Calculated properties

| crystal | space group | case | functional | remark | result | expt. |
|---|---|---|---|---|---|---|
| CoTaSc2 | No. 44 | +2% biaxial strain in the (010) plane, other dimensions held | HSEsol | - | calculated band gap 0.0 eV | - |
| Mo2TaC2 | No. 166 | - | DFT-PBEsol | - | density of states within about 0.2 eV of the Fermi level 0.472 states/eV per atom; shear modulus (Hill average) 131.1 GPa; Young's modulus (Hill average) 344.0 GPa; elastic constant C11 550.8 GPa; elastic constant C12 178.5 GPa; elastic constant C13 195.1 GPa | - |
| Al2Cr5C3 | No. 166 | - | SevenNet-l3i5 (machine-learned potential) | - | lowest optical phonon at the zone centre (negative if imaginary) 60.78 cm⁻¹ | - |
| ordered MnAl0.5Ga0.5 | No. 123 | - | SevenNet-0 (machine-learned potential) | - | volume 13 Å³/atom | - |
| cesium uranyl tetrachloride (Cs2UO2Cl4) | No. 12 | +1.5% biaxial strain in the (001) plane | r2SCAN+D4 | doubtful | hole mass (harmonic mean over directions) 5.890 m_e | - |
| Mn3WO6 | R-3 | -0.5% uniaxial strain along [11-20] | DFT-PBEsol | not the ground state | volume 12 Å³/atom | unstrained Mn3WO6 (R-3): volume = 11.96 Å³/atom (diffraction) |
| bismuth monosulfide (BiS) | No. 12 | - | rev-vdW-DF2 | - | density of states within about 0.2 eV of the Fermi level 0.199 states/eV per atom; mean Fermi velocity 4.566 10⁵ m/s | - |
| Pt2Hf | No. 139 | - | DFT-PBEsol | - | calculated band gap 0.0 eV | - |